According to PET-OMAD-S (machine-learned potential), Ba2N(11-20) surface (space group R-3m, no. 166) (slab thickness = 6.0 Å) has a surface formation energy of 0.30 J/m².
At the PBEsol level, chalcopyrite AgGaSe2 shows a calculated energy of the lowest unoccupied state relative to the highest occupied state of 0.123 eV.
At the rev-vdW-DF2 level, a sheet of SnSb2Te4 (space group R-3m, no. 166) (1 layer thick) shows a CBM depth below vacuum of 4.45 eV.
According to HSE06, a (110) film of BaMg2N2 (around 11 Å in thickness, indices relative to the ordered structure's axes, outermost Ba exchanged for Ca) has an E_vac − E_VBM of 3.84 eV.
According to PBEsol, pyrite-type ZnSe2 has a calculated band gap of 0.68 eV.
At the PBEsol level, TiSn2Si3O12 (space group P2) shows a V/N of 15.1 A^3/atom.
According to PBEsol, a neutral Sn vacancy in SnGeO4 (space group Cmmm) (24-atom cell) has an average outward displacement of the defect's nearest neighbors of 0.046 Å and a maximum change in position of a host atom of 0.166 Å.
At the PBE level, Mn2Ru3 (space group Immm, no. 71) (remark: not the ground state) shows a V/N of 13.0 A^3/atom.
According to MACE-MPA-0 (machine-learned potential), delta′-NbN (space group P6_3/mmc, no. 194) has a V/N of 10.9 A^3/atom. Experiment gives it a volume of 10.55 Å³/atom (diffraction).
According to r2SCAN, HfZrTiN3(0 1 0) surface (space group Imm2, no. 44) (slab thickness = 4.4 Å) has a mean density of states in a window of roughly ±0.2 eV centred on EF of 0.482 states/eV per atom.
At the PBE0 level, Ga3Al3As5Sb (space group P3m1) shows a calculated energy of the lowest unoccupied state relative to the highest occupied state of 1.197 eV.
According to PBE, B2 NiAl(1 1 0) surface (space group Pm-3m, no. 221) (slab thickness = 12.0 Å) (remark: doubtful: it includes the strain energy of another functional's geometry) has a surface formation energy of 1.48 J/m².